| Crystal | Space group | Method | Enthalpy of formation [eV per atom] | observed |
|---|---|---|---|---|
| LiBrO₄ | I4̄, no. 82 | r2SCAN+rVV10 | -0.35 | - |
| rhombohedral Ir₃Te₈ | - | r2SCAN+rVV10 | -0.30 | - |
| Sr₂Hf₃O₈ | C2/m, no. 12 | HSE06 | -3.46 | - |
| zinc-blende BeS | - | r²SCAN | -1.22 | formation enthalpy = -233 kJ/mol (298 K, thermochemical tables) |
| IrGe | Pnma, no. 62 | r²SCAN | -0.34 | formation enthalpy = -66.2 kJ/mol (by direct synthesis calorimetry) |
| Ti2VC3 | Immm | r²SCAN | -0.83 | - |
| L21 Co₂NbAl | - | r²SCAN | -0.46 | - |
| ordered AgGaTe₁.₅S₀.₅ | C2, no. 5 | r²SCAN | -0.39 | - |
| K₃I₂Br | P3̄m1, no. 164 | r²SCAN | -1.80 | - |
| NaBaNb₂O₆ | P4/mmm, no. 123 | r²SCAN | -2.94 | - |
| Sr₁₀MnRu₄O₂₀ | I4/mmm, no. 139 | r²SCAN | -2.44 | - |
| TlGaTe₂ | I4/mcm, no. 140 | r²SCAN | -0.46 | - |
| CrVO₄-III | - | r2SCAN+U | -2.37 | - |
| Ni₅Pt₂ | C2/m, no. 12 | r²SCAN | -0.08 | - |
| Hf2AlSi2 | Immm | r²SCAN | -0.67 | - |
| YNiSn | Pnma, no. 62 | r²SCAN | -0.71 | - |
| α-Rh₂As | - | r²SCAN | -0.53 | - |
| InSiSe3 | P-31m | r²SCAN | -0.62 | - |
| CuCrSnTe4 | Imma | r²SCAN | -0.27 | - |
| HfTe₅ | Cmcm, no. 63 | vdW-DF3-opt2 | -0.42 | - |
| Mg₃Al₂Se₆ | R3, no. 146 | r2SCAN+rVV10 | -1.22 | - |
| Ca2NiGa3 | Cm | r²SCAN | -0.51 | - |
| WSeS | P6̄m2, no. 187 | vdW-DF3-opt2 | -0.72 | - |
| Cu₃NbO₄ | I4̄2m, no. 121 | r²SCAN | -1.35 | - |